First-principles data

## tetragonal ordered Ta$_{1.5}$Nb$_{0.5}$Re (P4/mmm)
HISS results
calculated E$_g$: 0.0 eV

## Mg2CoZn2Cu (C2/m)
HISS results
calculated E$_g$: 0.0 eV

## monoclinic Ag$_3$Cu$_2$NaCl$_6$ (C2)
DFT (LDA) results
calculated E$_g$: 0.6 eV

## rhombohedral Sn$_4$Au$_2$Pd (R-3m), +1% [0001] uniaxial strain
HISS+SOC results
calculated E$_g$: 0.0 eV

## monoclinic PtNiLa$_2$Si$_2$ (Pc)
hybrid DFT (HSE06) results
calculated E$_g$: 0.0 eV

## orthorhombic InCsBr$_3$ (Imm2), under biaxial strain of -1.5% in the (001) plane
r2SCANh results
calculated E$_g$: 3.7 eV

## trigonal SnMo$_2$S$_2$Se$_4$ (P3m1)
PBEsol0 results
calculated E$_g$: 1.1 eV

## RuAl2 (Fddd), +0.5% biaxial strain in the (100) plane
DFT (r2SCAN) results
remark: doubtful: the gap is so narrow that the bands may be crossed or inverted
calculated E$_g$: 0.1 eV
experiment: unstrained RuAl2 (Fddd): band gap = 0.3 eV (polycrystal, 95% dense, Arrhenius fit of resistivity above 500 K)

## rhombohedral B$_4$PAs$_2$Sb (R3m), under biaxial strain of +0.5% in the (11-20) plane
DFT (LDA) results
calculated E$_g$: 0.5 eV

## Hf2GaC (R-3m), on the lattice of Ti2GaC
DFT-PBEsol results
calculated E$_g$: 0.0 eV

## monoclinic MnAg$_2$SiS$_3$Se (Cm)
HLE16 results
calculated E$_g$: 2.0 eV

## TaIrAuNi (I-4m2)
hybrid DFT (HSE06) results
calculated E$_g$: 0.0 eV

## L12 AlCu$_3$
HSEsol+SOC results
calculated E$_g$: 0.0 eV

## trigonal ordered MoS$_{0.5}$Se$_{1.25}$Te$_{0.25}$ (P3m1), fixed Ti$_4$S$_2$Se$_5$Te cell
r2SCAN+rVV10 results
calculated E$_g$: 0.0 eV

## monoclinic Si$_3$C (C2/m), under biaxial strain of -1.5% in the (001) plane
DFT-PBEsol results
calculated E$_g$: 0.0 eV

## cubic GaIrFeTi (F-43m)
r2SCAN+rVV10 results
calculated E$_g$: 0.2 eV

## AlBP2 (P3m1), at 6 GPa
DFT (LDA) results
remark: doubtful: the gap is so narrow that the bands may be crossed or inverted
calculated E$_g$: 0.1 eV

## ZrHfAlC (P-3m1), on the lattice of ZrNbAlC
DFT (r2SCAN) results
calculated E$_g$: 0.0 eV

## monoclinic Tl$_4$H$_2$SeSBr$_2$ (Pm)
GW (G0W0 from HSE06) results
calculated E$_g$: 2.9 eV

## orthorhombic CuNa$_2$As (Cmcm)
TASK results
calculated E$_g$: 1.3 eV

## tetragonal GaCo$_2$Mg$_3$ (P4/mmm)
HSE03 results
remark: doubtful: it relaxed to a cell whose proportions differ from the given one's by over 8%
calculated E$_g$: 0.0 eV

## cubic Ca$_3$PBr$_3$ (Pm-3m)
hybrid DFT (HSE06) results
calculated E$_g$: 2.5 eV

## BaSrAl4S4Se4 (C222)
DD-RSH-CAM results
calculated E$_g$: 5.1 eV

## rhombohedral Sn$_2$HfS$_3$Se$_3$ (R3)
HISS results
calculated E$_g$: 1.4 eV

## monoclinic ordered Mg$_2$Ta$_{0.5}$Nb$_{0.5}$N$_3$ (Cm), under biaxial strain of +2.4% in the (100) plane
hybrid DFT (HSE06) results
calculated E$_g$: 3.9 eV

## InAl3SbAs3 (Pm)
LAK results
calculated E$_g$: 1.4 eV

## TaRu5Al4 (P4/mmm)
DFT (LDA) results
calculated E$_g$: 0.0 eV

## CsCl-type PdLi, +3% equibiaxial strain in (111), other strain components zero
DFT-PBEsol results
calculated E$_g$: 0.0 eV

## germanium disulfide-II
DD-PBE0 results
calculated E$_g$: 3.7 eV
experiment: GeS2 (phase not stated): band gap = 3.4 eV

## monoclinic Ta$_2$GaTiC$_4$ (P2/m)
vdW-DF2 results
calculated E$_g$: 0.0 eV

## Ag8Ge (I4/mmm)
r2SCAN-L results
calculated E$_g$: 0.0 eV

## orthorhombic ordered WSe$_{1.5}$Te$_{0.5}$ (Imm2)
HISS results
calculated E$_g$: 1.3 eV